First-principles data

Fe2CoAs2P4 [P21/c]
functional: DFT (r2SCAN)
volume: 13.5 Å3/atom

O1 Zr3 [R$\bar{3}$c]
functional: DFT (r2SCAN)
volume: 18.0 Å3/atom
observed: volume = 17.83 Å³/atom (diffraction)

Ga2 O1 Se2 [Cmc2$_{1}$]
functional: r2SCAN+rVV10
volume: 21.5 Å3/atom

K2Sn6Si2B19N19(PF6)F21 [P3]
functional: hybrid DFT (HSE06)
volume: 18.2 Å3/atom

ordered W$_{0.5}$Mo$_{0.5}$S$_{2}$ [Pmmn]
functional: r2SCAN+rVV10
volume: 18.3 Å3/atom

B2 Mg1 O4 [R$\bar{3}$]
functional: DFT (r2SCAN)
volume: 8.3 Å3/atom

O9 Pb3 Sb4 [R3]
functional: hybrid DFT (HSE06)
volume: 19.4 Å3/atom

AlN [Fm-3m]
functional: hybrid DFT (HSE06)
volume: 8.2 Å3/atom
observed: AlN (P63mc): volume = 10.43 Å³/atom (diffraction)

Bi1 Mo3 Te3 [Imma]
functional: r2SCAN+rVV10
volume: 27.8 Å3/atom

Ge2 Sb1 Te2 [R3m]
functional: r2SCAN+rVV10
volume: 28.0 Å3/atom

In8 Pb2 Sn1 [P$\bar{3}$m1]
functional: DFT (r2SCAN)
volume: 27.4 Å3/atom

In3 Se4 [C2/m]
functional: optB88-vdW
volume: 26.1 Å3/atom